Computed values

[SevenNet-l3i5 (machine-learned potential)] Al2PAs (space group R-3m): lowest q = 0 optical phonon frequency ν_opt (minus sign if imaginary) = 118.4 cm-1
[PET-OMat-S (machine-learned potential)] dhcp palladium, +3% (0001) biaxial strain: lowest q = 0 optical phonon frequency ν_opt (minus sign if imaginary) = 60.07 cm-1
[PET-OMat-S (machine-learned potential)] WS2, sheet, +1.6% uniaxial strain in its plane, at right angles to a shortest lattice vector: lowest q = 0 optical phonon frequency ν_opt (minus sign if imaginary) = 283.4 cm-1
[DFT (PBEsol)] Cd₃HgSTe₃ (space group No. 6): lowest q = 0 optical phonon frequency ν_opt (minus sign if imaginary) = 23.64 cm-1
[MACE-MPA-0 (machine-learned potential)] HfRuSi (space group F-43m), on the lattice of HfCoSi: lowest q = 0 optical phonon frequency ν_opt (minus sign if imaginary) = 195.1 cm-1
[Stillinger-Weber (force field)] HgZn₂SeTe₂ (space group No. 156): lowest q = 0 optical phonon frequency ν_opt (minus sign if imaginary) = 41.12 cm-1
[rigid-ion Morse (force field)] SnGeO4 (space group Cmmm), +1% biaxial strain in the (001) plane: lowest q = 0 optical phonon frequency ν_opt (minus sign if imaginary) = 168.0 cm-1
[DFT (PBEsol)] YAlO3 (space group Imma), -0.75% uniaxial strain along [001]: lowest q = 0 optical phonon frequency ν_opt (minus sign if imaginary) = 117.3 cm-1, ⟨ε_∞⟩ = 4.253, static refractive index n(0) averaged over directions = 2.062 [experiment: unstrained YAlO3 (Pnma): refractive index 1.95; unstrained YAlO3 (orthorhombic distorted perovskite (Pbnm), Pnma): electronic permittivity 3.677 (single crystal, along a, 300 K, spectroscopic ellipsometry)]
[PET-OMat-S (machine-learned potential)] zirconium tantalum silicide (ZrTa₃Si₄) (space group No. 6): lowest q = 0 optical phonon frequency ν_opt (minus sign if imaginary) = 115.2 cm-1
[r2SCAN meta-GGA] CsN2 (space group I4/mmm): lowest q = 0 optical phonon frequency ν_opt (minus sign if imaginary) = 155.9 cm-1
[PET-MAD-S 1.6 (machine-learned potential)] GeSi₃ (space group No. 115): lowest q = 0 optical phonon frequency ν_opt (minus sign if imaginary) = 138.8 cm-1
[EAM (force field)] intermetallic PtAgCu₄ (space group No. 8): lowest q = 0 optical phonon frequency ν_opt (minus sign if imaginary) = 95.57 cm-1
[optB88-vdW] GeSb2SeTe3, sheet, +2% biaxial strain in its plane: lowest q = 0 optical phonon frequency ν_opt (minus sign if imaginary) = 25.68 cm-1
[DFT (PBEsol)] intermetallic TiW (space group No. 221), +1% (001) biaxial strain: lowest q = 0 optical phonon frequency ν_opt (minus sign if imaginary) = 240.3 cm-1
[r2SCAN meta-GGA] TaS2, sheet: lowest q = 0 optical phonon frequency ν_opt (minus sign if imaginary) = 223.2 cm-1
[SevenNet-l3i5 (machine-learned potential)] calcium zinc oxide (CaZn₃O₄) (space group No. 12): lowest q = 0 optical phonon frequency ν_opt (minus sign if imaginary) = 101.5 cm-1